Computed values

Within r2SCAN, the neutral F self-interstitial in AgF6Te (Fm-3m) (calculated in a cell of 32 atoms) is found to have an average DOS within approximately ±0.4 eV of the Fermi level of 0.385 states/eV per atom. Within HSE06, the (010) facet of Cd2STe (Pmc21) (7.5 Å thick) is found to have an IP of 5.66 eV. Within r2SCAN, a neutral missing Sr atom in LaSi4Sr (I-4m2) (calculated in a cell of 30 atoms) is found to have an average DOS within approximately ±0.4 eV of the Fermi level of 0.286 states/eV per atom. Within BEEF-vdW, ilmenite NiTiO3 (R-3) is found to have a V/N of 10.4 Å³/atom. Experiment gives it a volume of 10.08 Å³/atom (diffraction). The (010) facet of AlGaN2 (Pna21) (15.7 Å thick) was studied in HSE06, where its theoretical lowest direct band-gap energy E_dir equals 3.882 eV. Cs3Na5Te8 (Cm) was studied in SG4 (remark: doubtful: the cells may differ in a second way, such as a distortion that only some of them made, so their differences needn't come from the stated change), where its V/N equals 37.2 Å³/atom. Within PBEsol, Ni2Pd3 (C2/c) is found to have an a-axis lattice constant of 4.601 Å, a b of 13.14 Å and a lattice constant c of 4.603 Å. N4NbTaZn (Imma) was studied in PBEsol, where its Hill shear modulus equals 116.8 GPa, its polycrystalline Young's modulus (Hill) equals 297.1 GPa, its Γ-point frequency of the computational cell's topmost phonon branch equals 732.5 cm⁻¹, its νH equals 0.272, its longitudinal sound velocity vl (polycrystalline) equals 6.834 km s⁻¹ and its polycrystalline transverse sound velocity equals 3.822 km s⁻¹. CaCrMoO6 (Cm) was studied in PET-OMat-S (machine-learned potential) (remark: doubtful: the cell and its end members may not have kept one structure), where its alloy formation enthalpy from the C2/m parent compounds CaCr2O6 and CaMo2O6 equals -22.66 meV/atom. Within LDA, a freestanding sheet of PtS6SnTi (Cm) (thickness of 2 layers) is found to have an electron affinity χ of 5.54 eV. Within PET-OMat-S (machine-learned potential), a neutral missing Zr atom in O6PbRu2Zr (R3) (vs. pure elements, 40 atoms/cell) is found to have a defect formation energy of 5.92 eV. In4S2Se3 (C2/m) was studied in MACE-MPA-0 (machine-learned potential), where its compression modulus equals 38 GPa.